## MgCdTe2 (Cm, monoclinic)
SevenNet-l3i5 (machine-learned potential) results
volume: 35.5 Å³/atom

## Y2Sc2InN5 (R3m, rhombohedral), +1% biaxial strain in the (0001) plane
PET-OMat-S+D3(BJ) (machine-learned potential) results
volume: 12.9 Å³/atom

## Hg2MgSe2Te (Immm, orthorhombic)
DFT-PBEsol results
volume: 23.8 Å³/atom

## SiGe (R-3m, rhombohedral)
DFT (LDA) results
volume: 20.9 Å³/atom

## NiO2 (Fd-3m)
MACE-MPA-0 (machine-learned potential) results
volume: 10.4 Å³/atom

## YNi2B (P6222, hexagonal)
DFT-PBE results
volume: 13.5 Å³/atom

## MgZnO2 (P3m1, trigonal)
revPBE results
volume: 12.7 Å³/atom

## Zr3N (P6322)
DFT-PBE results
volume: 18.3 Å³/atom

## GeSi2O6 (C222, orthorhombic), -1.5% biaxial strain in the (001) plane
DFT (LDA) results
volume: 13.9 Å³/atom

## bismuth-I
MACE-MPA-0 (machine-learned potential) results
volume: 37.0 Å³/atom
expt.: volume 35.38 Å³/atom (diffraction)

## Mn2CoNi (P4/mmm, tetragonal)
DFT-PBEsol results
volume: 11.5 Å³/atom

## Cu4GaAsO8 (I-4m2, tetragonal)
DFT (r2SCAN) results
volume: 10.9 Å³/atom

## PbBaZr2O6 (P4/mmm, tetragonal), +2% uniaxial strain along [100]
PET-MAD-S 1.6 (machine-learned potential) results
volume: 14.8 Å³/atom

## Co3Pd (R-3m, rhombohedral), -3% biaxial strain in the (0001) plane
DFT-PBEsol results
volume: 11.1 Å³/atom

## Hf2V (P-3m1, trigonal)
PET-OMat-S (machine-learned potential) results
volume: 19.7 Å³/atom

## HgCdSeTe (R3m, rhombohedral)
Stillinger-Weber (force field) results
volume: 30.9 Å³/atom